First-principles data

PBE0@PBE run on Mg2HgZnTe4 (Cm, no. 8) finished: computed band gap = 2.40 eV
HSE06 run on GaBCO, 2D form finished: computed band gap = 2.76 eV
HSE06 run on BaTiO3 (I4/m, no. 87), +2% biaxial strain in the (001) plane finished: computed band gap = 3.89 eV [experiment: unstrained BaTiO3 (tetragonal, P4mm): band gap = 3.3 eV]
PBEsol run on NbW2Mo3 (C2/m), +1.6% biaxial strain in the (010) plane finished: computed band gap = 0.00 eV
PBE run on SrCaSn2O6 (P4/mmm, no. 123) finished: computed band gap = 1.15 eV
r2SCAN run on BiNbTe4 (P-6m2, no. 187) finished: computed band gap = 0.00 eV
PBE+D3(BJ) run on 15R-ZnS, +0.5% uniaxial strain along [1-100] finished: computed band gap = 2.09 eV [experiment: unstrained ZnS (phase not stated): band gap = 3.54 eV (bulk)]
PBE0 run on SnGeS3Se (Ima2, no. 46), +3% biaxial strain in the (001) plane finished: computed band gap = 1.45 eV
PBE run on MgIn3 (Cmmm, no. 65) finished: computed band gap = 0.00 eV
r2SCAN run on LiNbCl6, 2D form finished: computed band gap = 2.53 eV
r2SCAN run on BaPbSn2O6 (Amm2, no. 38), -4.5% biaxial strain in the (100) plane, other dimensions held finished: computed band gap = 3.00 eV
HSE06@PBE run on HfZr3O8 (Pmm2) finished: computed band gap = 6.16 eV
HSE06@PBE run on yellow InI3 finished: computed band gap = 3.03 eV [experiment: optical gap = 2.71 eV (from a Tauc plot for indirect transitions, at an unstated temperature, by diffuse reflectance, on a powder)]
PBE run on Ge2HfN4 (Pm), +4.5% biaxial strain in the (010) plane finished: computed band gap = 1.01 eV
PBE0@PBE run on WMoSe4 (P-6m2, no. 187) finished: computed band gap = 2.01 eV [experiment: Mo0.5W0.5Se2 (monolayer, P63/mmc): optical gap = 1.57 eV (monolayer, 300 K, photoluminescence)]
HSE06@PBE run on InPS4 (I-4, no. 82), +1.5% biaxial strain in the (100) plane finished: computed band gap = 3.39 eV [experiment: unstrained InPS4 (I-4): band gap = 3.44 eV]